Computed values

* Hg$_7$O$_3$Cl$_2$ [Pbcm, #57], +2% biaxial strain in the (001) plane: DFT-PBEsol atomic volume 22.2 Å³ per atom [measured: unstrained Hg7O3Cl2 (Pbcm): volume = 22.09 Å³/atom (diffraction)]
* Ir$_4$B [R$\bar{3}$m, #166]: DFT-PBEsol atomic volume 13.0 Å³ per atom
* Mg$_3$ZnS$_3$Te [Pm, #6]: PBE0 computed minimum direct band gap 3.561 eV, median of the optical transition energies 7.660 eV
* CrFe3 [P63/mmc]: MACE-MPA-0 (machine-learned potential) (remark: without LO-TO splitting) highest phonon wavenumber at q = 0 (without LO–TO splitting) 153 cm^-1
* Li2Se2SbPS2 [Pm]: DFT-HSE06 (remark: doubtful: it includes the strain energy of another functional's geometry) E$_{form}$ -0.62 eV/atom
* BaSrMg$_2$Si$_2$ [P4mm, #99]: DFT-r2SCAN DOS near E$_F$ (about ±0.2 eV) 0.068 states/eV per atom
* MgCo6GaC2 [Fm-3m], +1.5% uniaxial strain along [111]: DFT-r2SCAN net spin moment 0.52 μB per atom
* MoAu$_3$ [Pmmn, #59]: SevenNet-0 (machine-learned potential) (remark: doubtful: it relaxed to a cell whose proportions differ from the given one's by over 8%) E$_{form}$ 0.20 eV/atom
* Ca$_3$PBrCl$_2$ [P4/mmm, #123]: r²SCANh computed minimum direct band gap 2.647 eV
* Cu$_6$Ga [R$\bar{3}$m, #166]: DFT-r2SCAN DOS near E$_F$ (about ±0.2 eV) 0.296 states/eV per atom
* strontium mononitride (SrN) [C2/m, #12]: DFT-r2SCAN cell length a 13.59 Å, cell parameter along the b axis 3.772 Å, c-axis lattice parameter 6.740 Å, ρ 3.921 g cm⁻³, mean nearest-neighbour distance 2.235 Å, β angle of the conventional unit cell 94.81 ° [measured: a = 13.46, b = 3.81, c = 6.723 Å (diffraction, on the paper's own axes)]
* NaCl-type tin telluride: DFT-PBEsol atomic volume 30.9 Å³ per atom [measured: volume = 31.55 Å³/atom (diffraction)]